Calculated properties

crystal; symmetry; system; functional; remark; result; lab value
zinc blende ZnS; -; -; DFT-PBEsol; -; volume per atom 19.2 Å³/atom; volume = 20.51 Å³/atom (diffraction)
CaPbZr2O6; I-42m; -; DFT-r2SCAN; -; "density 6.415 g/cc; mean nearest-neighbour distance 2.184 Å; lattice parameter a 5.711 Å; c 8.344 Å; average distance from the Ca site to its 8 nearest neighbors 2.650 Å"; -
GeSc2SeTe3; Imm2; uniaxial strain ∥ [001]: -0.75%; DFT-PBEsol; -; "longest Ge bond length in the first coordination shell 3.070 Å; mean transverse strain ε_trans 0.084 %"; -
NaZnAs; P4/nmm; ε_biax = +1.5% in the (001) plane; DFT-r2SCAN; -; lowest optical-branch frequency at the BZ center (negative for an imaginary mode) 68.37 cm-1; -
Mn2FeNi; P4/mmm; -0.75% uniaxial strain along [110]; MACE-MPA-0 (machine-learned potential); -; volume per atom 12.0 Å³/atom; -
TlTaS3; Pnma; +2.25% uniaxial strain along [100], other dimensions held; DFT-r2SCAN; -; "E(ε) − E(0) 1.213 meV per atom; uniaxial stress (tension positive) 0.794 GPa"; -
face-centered cubic elemental lithium; -; biaxially strained by +3% in the (111) plane, cell otherwise fixed; MEAM (force field); -; "E(ε) − E(0) 3.608 meV per atom; mean biaxial stress (tension positive) 0.849 GPa"; -
Pd3NiSi4; R3; -; MACE-MPA-0 (machine-learned potential); -; lowest optical-branch frequency at the BZ center (negative for an imaginary mode) 82.37 cm-1; -
Tl2OsCl3Br3; Fmm2; -; DFT-PBEsol; -; "density 6.541 g/cc; mean nearest-neighbour distance 2.615 Å; lattice parameter a 9.620 Å; lattice constant b 10.05 Å; c 9.930 Å; average distance from the Tl site to its 12 nearest neighbors 3.489 Å"; -
PbSi7C8; P3m1; uniaxial strain ∥ [0001]: +1.5%; PET-MAD-S 1.6 (machine-learned potential); -; volume per atom 11.4 Å³/atom; -
thortveitite-type In2Ge2O7; C2/m; -2% uniaxial strain along [010]; PET-OMat-S (machine-learned potential); -; volume per atom 13.4 Å³/atom; unstrained In2Ge2O7 (C2/m): volume = 12.73 Å³/atom (300 K, diffraction)
ordered InP0.5As0.5; P-4m2; -; DFT-PBE; -; volume per atom 28.0 Å³/atom; -
fluorite hafnium(IV) oxide; -; -; DFT-PBEsol; -; ΔEf -3.64 eV atom⁻¹; HfO2 (phase not stated): formation enthalpy = -273.6 kcal/mol (298.15 K, combustion calorimetry)
ordered Sr0.25Ca0.75F2; Pm-3m; uniaxial strain ∥ [111]: +3%; HSE06@PBE; -; calculated Eg^dir 9.245 eV; -
ordered ZnS0.5Se0.5; P-4m2; ε_biax = -0.8% in the (001) plane; Stillinger-Weber (force field); -; "E(ε) − E(0) 0.877 meV per atom; mean biaxial stress (tension positive) -0.819 GPa"; -
BiRuLa2O6; R3; -; WC; doubtful: the cell's symmetry or starting geometry may have kept it from a lower structure; DOS within ~0.2 eV of EF 0.499 states/eV per atom; -
GaAl2N3; P3m1; applied [11-20]–[1-100] shear of +1.5%; PET-OMat-S+D3(BJ) (machine-learned potential); -; "E(ε) − E(0) 1.068 meV per atom; shear stress τ 2.073 GPa"; -
Sr3CoRhO6; C2/c; -; DFT-r2SCAN; -; magnetic moment per atom 0.36 Bohr magnetons per atom; -
RuNbN2; P2/m; on the lattice of TaNbN2; DFT-r2SCAN; -; DOS within ~0.4 eV of EF 0.512 states/eV per atom; -
ordered Ti0.5Zr0.5S2; P-3m1; ε_biax = +2.4% in the (0001) plane; r2SCAN+D3(BJ); -; calculated band gap 0.46 eV; -
NiCu5; P-3m1; -; MACE-MPA-0 (machine-learned potential); -; ΔEf 0.00 eV atom⁻¹; -
Si2GeSn; Pmm2; -; DFT-PBEsol; -; "lattice parameter a 4.009 Å; lattice constant b 4.088 Å; c 11.63 Å; density 4.312 g/cc; mean nearest-neighbour distance 2.446 Å"; -
KNbS3; R3m; uniaxial strain ∥ [0001]: -1.5%; DFT-PBE; -; volume per atom 23.9 Å³/atom; -
MnVP2; P-3m1; -; DFT-PBEsol; -; "density 5.612 g/cc; mean nearest-neighbour distance 2.307 Å; lattice parameter a 3.118 Å; c 5.897 Å; average distance from the P site to its 6 nearest neighbors 2.328 Å"; -
Sr2HfTiO6; Fm-3m; +2.4% biaxial strain in the (001) plane; DFT-PBEsol; -; "directionally averaged hole effective mass (harmonic mean) 1.226 m₀; E(ε) − E(0) 16.36 meV per atom; mean biaxial stress (tension positive) 8.395 GPa"; -
InSc5N6; Cm; -; DFT-r2SCAN; -; effective mass of electrons 0.56 m₀; -
HfZrTi2O8; I-4m2; -; SevenNet-0 (machine-learned potential); -; ΔEf -3.19 eV atom⁻¹; -
CoCuTe3; C2/m; -; rev-vdW-DF2; -; ΔEf 0.01 eV atom⁻¹; -
ordered Al0.5Ga0.5N; P4/mmm; uniaxial strain ∥ [110]: +0.5%; PET-OMat-S+D3(BJ) (machine-learned potential); -; volume per atom 8.9 Å³/atom; -
Ga2ScInO6; R3; -2% biaxial strain in the (0001) plane; DFT (LDA); -; calculated Eg^dir 2.982 eV; -
KCdSb; P4/nmm; uniaxial strain ∥ [110]: +1.5%; r2SCAN+SOC; -; volume per atom 32.5 Å³/atom; -
ScGaP2O8; P-4; -1% biaxial strain in the (001) plane; HSEsol; -; calculated band gap 6.83 eV; -